AgCu (space group I4_1/amd, No. 141) was studied in DFT (PBEsol) (remark: without LO-TO splitting), where its maximum zone-center phonon frequency (no LO-TO splitting) equals 210 1/cm.
Within DFT (r2SCAN), ReMoV2 (space group F-43m, No. 216) is found to have a heat of formation of -0.28 eV/atom.
Sn2VSe6 (space group R-3, No. 148) was studied in rVV10 (remark: not the ground state; doubtful; without LO-TO splitting), where its maximum zone-center phonon frequency (no LO-TO splitting) equals 207 1/cm.
AgSbSe3 (space group Cmcm, No. 63) was studied in MACE-MPA-0 (machine-learned potential), where its cell volume per atom equals 25.5 Å^3/atom.
Ir3CoBa2As4 (space group C222, No. 21) was studied in DFT (PBEsol) (remark: doubtful: it relaxed to a cell whose proportions differ from the given one's by over 8%), where its compression modulus equals 87 GPa.
hexagonal gallium telluride (space group P6_3/mmc, No. 194) (-2.4% uniaxial strain parallel to [1-100]) was studied in rVV10, where its cell volume per atom equals 31.3 Å^3/atom. Measurements on unstrained GaTe (C2/m) find a volume of 29.94 Å³/atom (diffraction).
Mg2GaPN4 (space group Pmn21) (+1.6% biaxial strain in the (001) plane) was studied in r2SCAN+D3(BJ) (remark: without LO-TO splitting), where its maximum zone-center phonon frequency (no LO-TO splitting) equals 938 1/cm.
Within MGGAC, ordered Zr0.5Ti0.5Si (space group P2_1/m, No. 11) is found to have a calculated band gap of 0.00 eV.
Within PET-MAD-S 1.6 (machine-learned potential), BiCa2Sb2 (space group Immm, No. 71) ((100) biaxial strain, ε = -1.2%) is found to have a total energy per atom referenced to zero strain of 1.964 meV per atom and a mean in-plane stress (negative in compression) of -0.879 GPa.
CdPb6Te7 (space group I4/mmm, No. 139) was studied in MACE-MPA-0 (machine-learned potential), where its frequency of the lowest Γ-point optical mode (negative values denote imaginary frequencies) equals -52.61 1/cm.
dihafnium silicide (space group I4/mcm, No. 140) (-1% uniaxial strain parallel to [110]) was studied in DFT (PBEsol), where its density of states within about 0.2 eV of the Fermi energy equals 0.420 states/eV per atom, its total energy per atom referenced to zero strain equals 1.381 meV per atom and its uniaxial stress (tension positive) equals -2.387 GPa.
Within hybrid DFT (HSE06), TlSbBr6 (space group C2/m, No. 12) is found to have a calculated lowest direct bandgap of 1.752 eV.
Within RS-DDH, α-Bi2SeO5 (space group Aem2, No. 39) ((100) biaxial strain, ε = +1.6%) is found to have a calculated band gap of 4.42 eV.
Within hybrid DFT (HSE06), B2PAs (space group Pmc21) (-1.2% biaxial strain in the (001) plane) is found to have a calculated lowest direct bandgap of 1.795 eV, a total energy per atom referenced to zero strain of 5.168 meV per atom and a mean in-plane stress (negative in compression) of -5.640 GPa.
Within rVV10, Mo3NbS4Se2Te2 (space group P3m1, No. 156) is found to have a density ρ of 5.979 g cm⁻³, an average nearest-neighbor distance of 2.573 angstrom, a cell parameter a of 3.374 angstrom, a lattice parameter c of 25.98 angstrom and an avg. NN distance at the Nb site (6 neighbors) of 2.505 angstrom.
Cd2AsI (space group I-42d) was studied in r2SCAN-L, where its cell volume per atom equals 34.3 Å^3/atom.
Within DFT (r2SCAN), BeCu2I4 (space group I-42m) (remark: without LO-TO splitting) is found to have a maximum zone-center phonon frequency (no LO-TO splitting) of 414 1/cm.
Within DFT (r2SCAN), Si2CN4 (space group Aea2, No. 41) is found to have a heat of formation of -0.79 eV/atom.
Within PBE0-1/3, Al3BN2P2 (space group P-4m2, No. 115) (under 12 GPa pressure) is found to have a calculated band gap of 2.18 eV.
Ga4Zn2InMgBa2 (space group C222, No. 21) ((001) biaxial strain, ε = -0.5%) was studied in PBEsol+D3(BJ), where its calculated band gap equals 0.00 eV.
Within PET-OMat-S (machine-learned potential), SnGe5Si2 (space group Cmm2) (+4.5% biaxial strain in the (001) plane, other dimensions held) is found to have a frequency of the lowest Γ-point optical mode (negative values denote imaginary frequencies) of 71.75 1/cm.
Sb4AlN5 (space group R3m, No. 160) was studied in SCAN+rVV10, where its calculated band gap equals 0.20 eV.
Within PET-MAD-S 1.6 (machine-learned potential), HfZr4Ga (space group P4/mmm) is found to have an isotropic shear modulus μ (Hill approximation) of 19.70 GPa, a VRH Young's modulus of 54.79 GPa, an elastic stiffness constant C11 of 130.3 GPa, an elastic stiffness constant C12 of 37.09 GPa, an elastic stiffness constant C13 of 77.71 GPa and an elastic stiffness constant C33 of 109.9 GPa.
Within DFT (PBEsol), Zr4N2SbS (space group P-6m2, No. 187) is found to have an isotropic shear modulus μ (Hill approximation) of 85.44 GPa, a VRH Young's modulus of 219.9 GPa, an elastic stiffness constant C11 of 250.0 GPa, an elastic stiffness constant C12 of 116.7 GPa, an elastic stiffness constant C13 of 135.4 GPa and an elastic stiffness constant C33 of 279.0 GPa.
ScYGe2 (space group Pm, No. 6) was studied in SevenNet-0 (machine-learned potential), where its cell volume per atom equals 21.2 Å^3/atom.
Within SG4, Tl2FBr (space group R-3m) (on the lattice of Cs2FBr) is found to have a calculated band gap of 2.41 eV.
hafnium germanate (space group Pmmm, No. 47) was studied in DFT (r2SCAN), where its electron effective mass m* equals 0.31 m_e.
Within hybrid DFT (HSE06), ordered Ge0.2Si0.8C (space group Imm2, No. 44) (remark: doubtful) is found to have an electron effective mass m* of 0.29 m_e.
cubic silicon hexaboride was studied in DFT-LDA, where its cell volume per atom equals 9.8 Å^3/atom. When it is measured, the volume is 10.06 Å³/atom (diffraction).
Within DFT (r2SCAN), Zn5Cu (space group R32, No. 155) is found to have a density of states within about 0.2 eV of the Fermi energy of 0.155 states/eV per atom.
GaSc2YN (space group P4/mmm, No. 123) was studied in DFT (PBEsol) (remark: without LO-TO splitting), where its maximum zone-center phonon frequency (no LO-TO splitting) equals 510 1/cm.
Within CHGNet 0.3.0 (machine-learned potential), Cr3Si-type SnMo3 ((001) plane strained biaxially by -3%, remaining dimensions unchanged) is found to have a total energy per atom referenced to zero strain of 40.76 meV per atom and a mean in-plane stress (negative in compression) of -14.55 GPa.